crystal & symmetry & functional & energy of Ce³⁺'s lowest 4f-5d absorption [eV] & energy of Ce³⁺'s 5d-4f emission [eV] \\
\hline
KYSiS₄ & P2₁, #4 & PBEsol ΔSCF, scaled to measurement & 2.93 & 2.59 \\
SrB2S4 & R-3 & PBEsol ΔSCF, scaled to measurement & 3.13 & 2.81 \\